Simulation summary

Calculations on Ni3CoPt4 [C2/m, no. 12] with PET-OMat-S (machine-learned potential) yield a V/N of 13.3 Å^3/atom.

Calculations on La3HgO [Pm-3m, no. 221] with MACE-MPA-0 (machine-learned potential) yield a V/N of 25.5 Å^3/atom.

With r2SCAN, we obtain for ordered In0.2Al0.8P0.2Sb0.8 [I-4, no. 82] a V/N of 28.3 Å^3/atom.

With SevenNet-l3i5 (machine-learned potential), we obtain for RhSn [Pnma] (remark: doubtful: it relaxed to a cell whose proportions differ from the given one's by over 8%) a V/N of 19.1 Å^3/atom. Experiment gives RhSn (P213) a volume of 16.92 Å³/atom (diffraction).

With PBEsol, we obtain for Nb3Ni4 [I4/mmm, no. 139] (ε_biax = +0.75% in the (110) plane) a V/N of 13.7 Å^3/atom.

Calculations on Mg2Au5P2 [P4/mmm, no. 123] with HSE06 yield a V/N of 17.8 Å^3/atom.

Calculations on Ca5MgSe6 [P-62m, no. 189] with HSE06 yield a V/N of 30.8 Å^3/atom.

Calculations on La2CrCu3P4 [P-4m2, no. 115] with r2SCAN yield a V/N of 17.3 Å^3/atom.